Computed values

With PBEsol, we obtain for the (010) facet of WMn₂B₄ (space group Immm, #71) (7.7 Å thick layer) a work function Φ of 5.1 eV.
With LDA, we obtain for the (0001) facet of MoSnSi (space group P3₂12, #153) (11.7 Å thick layer) (remark: doubtful: it includes the strain energy of another functional's geometry) a surface energy per unit area of 1.5 J/m².
With PBEsol, we obtain for the Pb_Ga defect (site 1 of 3) in GaBN₂ (space group P3m1, #156) (site fraction 1/12) a calculated maximum bandgap in the neighbourhood of the Fermi energy of 0.895 eV and a calculated HOMO-LUMO energy gap ΔE_HL of 0.078 eV.
Calculations on a neutral Se vacancy (site 7 of 7) in W4Se7Te (space group Pm) (24-atom cell, from the pure elements) with rSCAN (remark: doubtful: it includes the strain energy of another functional's geometry) yield a ΔE_f of 3.1 eV.
Calculations on the (11-20) surface of Al2PSb (space group R3m) (10.3 Å film) with r2SCAN+D3(BJ) yield a surface energy per unit area of 0.8 J/m².
Calculations on the (100) facet of ZrO₂ (space group P4₂/nmc, #137) (3.6 Å thick layer) with PBE yield an average nearest-neighbor distance of 1.994 Å, an extent of the slab's atomic coordinates along the surface normal of 1.892 Å and a closest atom–atom distance of 1.994 Å.
With PBE, we obtain for the (0001) facet of hexagonal Gd₂O₃ (6.0 Å thick layer) a conduction band minimum below the vacuum level of 3.0 eV. As measured, Gd2O3 (Ia-3) has an electron affinity of 2.5 eV.
With PBEsol+D3, we obtain for a nanosheet of 4H-SnS₂ (3 monolayers) a calculated band gap E_g of 1.2 eV. Experimentally, bulk SnS2 (4-layer polytype, P63mc) has a band gap of 2.22 eV (optical absorption).
With MACE-MPA-0 (machine-learned potential), we obtain for Cl substituting for S (next to 3 Mo) in TaMoS4 (space group P-6m2) (1 in 16) (remark: doubtful: it includes the strain energy of another functional's geometry) a substitution energy E_sub of 0.6 eV.
Calculations on KIn₃ (space group Fm-3m, #225) with PBEsol yield a cell length a of 7.581 Å, a crystallographic density D_x of 5.846 g cm⁻³, an average nearest-neighbor distance of 3.283 Å and an average nearest-neighbor distance around In (CN = 8) of 3.283 Å.
Calculations on the (100) surface of Ni2InSb (space group Pmn21) (7.7 Å film) with LDA yield a N(E) within ~0.2 eV of E_F of 0.596 states/eV per atom.
With r2SCAN, we obtain for the (010) surface of SnSiO4 (space group Pc) (5.3 Å film) an ionization energy of 8.7 eV.
With PBE, we obtain for Zr₃NbC₄ (space group R-3m, #166) a N(E) within ~0.4 eV of E_F of 0.250 states/eV per atom.
Calculations on TiMoN2 (space group P-6m2) with PBE yield a formation energy of -1.0 eV atom⁻¹.
With optB86b-vdW, we obtain for the Al_Zn defect (site 1 of 3) in Cd₃Zn₃S₅Te (space group P3m1, #156) (site fraction 1/9) (remark: doubtful: it includes the strain energy of another functional's geometry) a substitution energy E_sub of 0.3 eV.
Calculations on the Se_N defect (site 2 of 4) in SbBN₂ (space group P3m1, #156) (Se doping level: 6.25%) with r2SCAN+rVV10 yield a N(E) within ~0.4 eV of E_F of 0.187 states/eV per atom.